We ran DFT-PBEsol on cubic Fe2ScTa (Fm-3m) and found that its average volume per atom is 14 Å³/atom.

When HfTi6C7 (R-3m) is calculated with DFT-PBE, the average volume per atom is 11 Å³/atom.

When tetragonal AsNb (I4_1md) is calculated with DFT (LDA), the average volume per atom is 17 Å³/atom. As measured, AsNb (I41md) has a volume of 17.39 Å³/atom (diffraction).

When HfTaNbN3 (I4mm) is calculated with DFT-PBEsol, the average volume per atom is 11 Å³/atom.

When tetragonal HgInNaSr (P4/nmm) is calculated with DFT-PBEsol, the average volume per atom is 28 Å³/atom.

When KNbO3 (P4mm) is calculated with DFT-PBEsol, the average volume per atom is 13 Å³/atom. In experiments on KNbO3 (P4mm), the volume is 12.98 Å³/atom (diffraction).

When hexagonal HfS2 (P6_3mc) is calculated with PBE+D3(BJ), the average volume per atom is 22 Å³/atom.

When ZrGeSi2O8 (P3m1) is calculated with DFT-r2SCAN, the average volume per atom is 21 Å³/atom.